Within PBEsol, 2H-barium nickelate [P63/mmc, no. 194] (biaxial ε∥ = +2%, (11-20) plane) is found to have a volume of 13 Å³/atom. Experimentally, unstrained BaNiO3 (P63/mmc) has a volume of 13.20 Å³/atom (diffraction).
Within GW (G0W0@r2SCAN), C10HgMn2O10 [P-1, no. 2] ((010) plane strained biaxially by +4.5%, remaining dimensions unchanged) is found to have a computed band gap of 4.6 eV.
Within DD-RSH-CAM, Ba2BiBr [R-3m, no. 166] (biaxial ε∥ = -2%, (0001) plane) is found to have a computed band gap of 1.5 eV.
Within optB86b-vdW, Hf4Si2CP [P-3m1] is found to have an energy of formation of -0.8 eV/atom.
LaPd4Al3 [C2/m, no. 12] was studied in TM, where its density of states within about 0.2 eV of the Fermi level equals 0.526 states/eV per atom.
Within r2SCAN, Au3Cu [I4/mmm, no. 139] is found to have a density of 16.82 g/cm³, a mean distance to the nearest neighbour of 2.828 Å, a lattice constant a of 3.999 Å, a lattice constant c of 8.081 Å and a shortest distance from Au to another atom of 2.828 Å.
Within MACE-MPA-0 (machine-learned potential), InAl3NAs3 [Pmm2, no. 25] is found to have an energy of formation of -0.4 eV/atom.
Within PBEsol, Sc2Sb4O8BrCl [I4/mmm, no. 139] is found to have a hole mass (harmonic mean over directions) of 0.643 m_e, a shear modulus (Hill average) of 51.72 GPa, a Young's modulus (Hill average) of 130.0 GPa, an elastic constant C11 of 284.1 GPa and an elastic constant C12 of 42.28 GPa.
Within rev-vdW-DF2, LiNCO [Pm, no. 6] is found to have a median energy of the optical transitions of 6.817 eV.
SrSbAsO6 [P312, no. 149] was studied in r2SCAN, where its median energy of the optical transitions equals 10.65 eV.
Within BLYP, Ca5Bi2O2 [P4/mmm, no. 123] ((001) plane strained biaxially by +3.6%, remaining dimensions unchanged) is found to have an energy relative to the unstrained cell of 22.14 meV/atom and a mean in-plane stress, positive in tension of 3.725 GPa.
InGa4PSb4 [I-4, no. 82] was studied in PBEsol, where its energy of formation equals -0.1 eV/atom.
Ag2GeS3 [Cmc21, no. 36] (uniaxial strain ∥ [010]: -3.6%, transverse dimensions constant) was studied in PBEsol, where its computed smallest direct gap equals 0.568 eV. In the lab, unstrained Ag2GeS3 (Cmc21) shows a smallest direct gap of 2.13 eV (powder, UV-vis diffuse reflectance).
TaVAl6 [Cmmm, no. 65] (biaxial ε∥ = +2%, (010) plane) was studied in r2SCAN, where its longest distance from V to its first shell of neighbours equals 2.867 Å and its strain normal to the (010) plane equals -0.491 %.
Within r2SCAN, Pd3In7 [Im-3m, no. 229] (uniaxial strain ∥ [001]: +2.4%, transverse dimensions constant) is found to have a mean distance to the nearest neighbour of 2.808 Å, a shortest distance from Pd to its first shell of neighbours of 2.789 Å and a longest distance from Pd to its first shell of neighbours of 2.961 Å.
HgZn5S5Se [P3m1, no. 156] (uniaxial strain ∥ [0001]: -2.4%, transverse dimensions constant) was studied in r2SCAN, where its onset of strong absorption (10 per μm) equals 3.503 eV, its reflectance at 589 nm equals 20.00 %, its refractive index at 589 nm equals 2.612, its extinction coefficient at 589 nm equals 0.116, its refractive index at 193 nm equals 2.508 and its extinction coefficient at 193 nm equals 1.911.
OsCl2F6 [R-3, no. 148] was studied in rev-vdW-DF2, where its volume equals 17 Å³/atom.
zinc-blende AlAs [F-43m] (-1% biaxial strain in the (001) plane) was studied in HSE06@PBE, where its computed band gap equals 2.0 eV. Experiment gives unstrained AlAs (F-43m) a band gap of 2.16 eV (approximate).
Within PBEsol, Ag2PbSiSe2Te2 [C2, no. 5] is found to have a volume of 27 Å³/atom.
K2CuAuC4 [P4/mmm, no. 123] was studied in PET-MAD-S 1.6+D3(BJ) (machine-learned potential), where its shear modulus (Hill average) equals 17.56 GPa, its Young's modulus (Hill average) equals 45.55 GPa, its elastic constant C11 equals 29.74 GPa, its elastic constant C12 equals 15.58 GPa, its elastic constant C13 equals 1.26 GPa and its elastic constant C33 equals 384.2 GPa.
Nb4Pd4Si3Ge [Pm, no. 6] (uniaxial strain ∥ [010]: -3.6%) was studied in r2SCAN, where its volume equals 15 Å³/atom.
PtCuO2 [P2/m, no. 10] (in the unit cell of PtAgO2) was studied in vdW-DF2, where its shear modulus (Hill average) equals 28.08 GPa, its Young's modulus (Hill average) equals 72.19 GPa, its Poisson's ratio (Hill average) equals 0.286, its longitudinal speed of sound in a polycrystal equals 3.424 km/s, its transverse speed of sound in a polycrystal equals 1.876 km/s and its elastic Debye temperature equals 251.8 K.
Within PET-OMAD-S (machine-learned potential), Ba3PSb [Pmmn] is found to have a volume of 38 Å³/atom.
Within HISS, InNbO4 (indium niobate) [Cc, no. 9] is found to have a computed band gap of 5.1 eV.
BaYSe2H [P4/mmm, no. 123] was studied in PBEsol, where its mean electron mass equals 0.39 m_e.
Within SevenNet-0 (machine-learned potential), Ta2Pt9Ni [P4/mmm, no. 123] is found to have a lowest optical phonon at the zone centre (negative if imaginary) of 38.54 cm⁻¹.
Within r2SCAN, Ba3Mg6Pt3Ag2Au [Fmm2, no. 42] (biaxial ε∥ = -1.5%, (010) plane) is found to have a computed band gap of 0.0 eV.
Pt2B [P63/mmc, no. 194] was studied in MACE-MPA-0 (machine-learned potential), where its energy of formation equals -0.2 eV/atom.
Ti6C3N2 [C2/m] was studied in r2SCAN, where its energy of formation equals -1.4 eV/atom.
CBrAs [R3m, no. 160] (biaxial ε∥ = -1%, (0001) plane) was studied in r2SCANh, where its computed smallest direct gap equals 3.984 eV.
C2H6Zn [P21/c] was studied in optB88-vdW, where its energy of formation equals -0.1 eV/atom.
ordered ScP0.5Sb0.5 [P63/mmc, no. 194] (in the unit cell of Sc2PBi) was studied in HSE06, where its density of states within about 0.2 eV of the Fermi level equals 0.173 states/eV per atom, its shear modulus (Hill average) equals 49.67 GPa, its Young's modulus (Hill average) equals 122.4 GPa, its elastic constant C11 equals 124.2 GPa, its elastic constant C12 equals 40.87 GPa and its elastic constant C13 equals 53.78 GPa.